Calculated properties

Crystal  Space group  Case  Theory  Remark  Result  observed
ordered SnSe$_{1.5}$Te$_{0.5}$  -  nanosheet  PBE+D3(BJ)  -  density of states N(E) averaged over approximately E$_{F}$ ± 0.2 eV 0.217 states/eV per atom  -
PbSrHf2O6  Pmm2  -  GGA-PBE  -  lowest optical-branch frequency at the BZ center (negative for an imaginary mode) 40.97 1/cm  -
ZrTiSiN  No. 160  -  LDA  -  calculated band gap 0.00 eV  -
cubic K$_{2}$HfCl$_{6}$  -  -  GGA-PBEsol  -  ν$_{H}$ 0.284; longitudinal sound velocity v$_{l}$ (polycrystalline) 2.975 km/s; polycrystalline shear wave velocity 1.633 km/s; Debye temperature Θ$_{D}$ from the average sound velocity 181.2 K  -
14H-SiC  P3m1  +1.6% uniaxial strain along [11-20], other dimensions held  PET-MAD-S 1.6 (machine-learned potential)  -  energy relative to the unstrained structure 3.620 meV per atom; uniaxial stress σ (positive in tension) 6.970 GPa  -
ordered Zr$_{0.5}$Ti$_{0.5}$Ge  No. 51  -  PET-OMat-S (machine-learned potential)  -  volume per atom 17.9 Å³/atom  -
rocksalt CdTe  No. 225  -4.5% biaxial strain in the (001) plane  PBE+D3(BJ)  -  volume per atom 25.7 Å³/atom  unstrained CdTe (F-43m): volume = 34.01 Å³/atom (diffraction)
PtAs$_{2}$  No. 58  -  PET-OMat-S (machine-learned potential)  -  G$_{VRH}$ 59.57 GPa; aggregate Young's modulus Y (VRH) 155.5 GPa; ν$_{H}$ 0.305; longitudinal sound velocity v$_{l}$ (polycrystalline) 4.630 km/s; polycrystalline shear wave velocity 2.453 km/s; Debye temperature Θ$_{D}$ from the average sound velocity 304.4 K  PtAs2 (Pa-3): Debye temperature = 325 K (approximate)
Hg$_{6}$S$_{5}$Se  No. 156  -  GGA-PBEsol  doubtful  G$_{VRH}$ 14.53 GPa; aggregate Young's modulus Y (VRH) 40.24 GPa; elastic modulus C$_{11}$ 78.43 GPa; elastic modulus C$_{12}$ 53.65 GPa; elastic modulus C$_{13}$ 42.29 GPa; elastic modulus C$_{33}$ 90.59 GPa  -
B$_{4}$N$_{3}$P  No. 166  +1.5% shear strain between [1-100] and [11-20]  GFN1-xTB (tight binding)  -  energy relative to the unstrained structure 1.252 meV per atom; shear stress 2.460 GPa  -
Sr$_{2}$FeB$_{2}$O$_{6}$  No. 14  -  PBE+U  -  volume per atom 13.2 Å³/atom  -
In$_{2}$AuGaP$_{4}$  No. 25  +2.4% biaxial strain in the (100) plane  PET-MAD-S 1.6 (machine-learned potential)  -  volume per atom 23.6 Å³/atom  -
AsSbCl₃I₃  P3  -  r²SCAN+D3(BJ)  doubtful: it includes the strain energy of another functional's geometry  heat of formation -0.72 eV per atom  -
Ba$_{3}$Au$_{2}$O$_{6}$  No. 139  -  GGA-PBEsol  -  lowest optical-branch frequency at the BZ center (negative for an imaginary mode) 50.62 1/cm  -
Ni3GeSi2  Pm  -2% uniaxial strain along [001]  LDA  -  density of states N(E) averaged over approximately E$_{F}$ ± 0.4 eV 0.299 states/eV per atom  -
Pb2ZrTiO6  Pmm2  -  GGA-PBE  -  total (electronic + ionic) dielectric constant 144.9  PbZr0.5Ti0.5O3 (alloy, P4mm): static permittivity = 641 (298 K, capacitance bridge)
PbRuO$_{4}$  No. 65  at 12 GPa  TPSS  -  magnetization M 0.00 Bohr magnetons per atom  -
GeSi$_{2}$C$_{2}$  No. 160  at 1.5 GPa  GFN1-xTB (tight binding)  doubtful: it relaxed to a cell whose proportions differ from the given one's by over 8%  density of states N(E) averaged over approximately E$_{F}$ ± 0.2 eV 0.323 states/eV per atom  -
ordered InTe$_{0.5}$Se$_{0.5}$  No. 160  -  PBE+D3  -  bulk modulus B 23 GPa  -
Y$_{2}$InN$_{3}$  No. 71  -  GGA-PBE  -  bulk modulus B 155 GPa  -
W3Mo  Pm-3n  -  revPBE  -  volume per atom 16.5 Å³/atom  -
CaMgAsI  Pmm2  -  GGA-PBE  -  Debye temperature Θ$_{D}$ from the average sound velocity 124.8 K  -
Cd$_{2}$Zn$_{2}$S$_{3}$Se  No. 156  -  Stillinger-Weber (force field)  -  bulk modulus B 75 GPa  -
ZrTi3N4  Pm-3m  -  r²SCAN  -  density of states N(E) averaged over approximately E$_{F}$ ± 0.2 eV 0.432 states/eV per atom  -
NbZrS$_{2}$Te$_{2}$  -  nanosheet  r²SCAN  -  lattice constant a 3.642 Å; cell length b 6.383 Å; average nearest-neighbor distance 2.615 Å; geometric thickness (center to center of the outermost atoms) 3.822 Å; shortest Zr–X distance (X in the first shell) 2.557 Å; maximum first-shell bond length around zirconium 2.557 Å  -
LaB$_{6}$  No. 221  +4.5% shear strain between [110] and [001]  GGA-PBEsol  -  density of states N(E) averaged over approximately E$_{F}$ ± 0.2 eV 0.140 states/eV per atom  -
cubic LaH$_{2}$  -  -  GGA-PBEsol  without LO-TO splitting  ω$_{max}$(Γ) 964 1/cm  -
Th$_{2}$Al  No. 140  -  r²SCAN+SOC  -  density of states N(E) averaged over approximately E$_{F}$ ± 0.2 eV 0.906 states/eV per atom  -
ordered Sn$_{0.4}$Ge$_{0.2}$Si$_{0.4}$  No. 44  -1.2% uniaxial strain along [100]  r²SCAN  -  maximum first-shell bond length around tin 2.756 Å; ⟨ε$_{⊥}$⟩ 0.283 %  -
TiWAlC  P63mc  -  GGA-PBE  -  volume per atom 13.4 Å³/atom  -
Sn$_{2}$Pt$_{2}$S$_{7}$Se  No. 156  -1.5% biaxial strain in the (0001) plane  PBE+D3(BJ)  -  strain perpendicular to the (0001) plane 2.135 %  -
InGaAlN3  Cmc21  +1.5% biaxial strain in the (010) plane  CHGNet 0.3.0 (machine-learned potential)  -  volume per atom 12.8 Å³/atom  -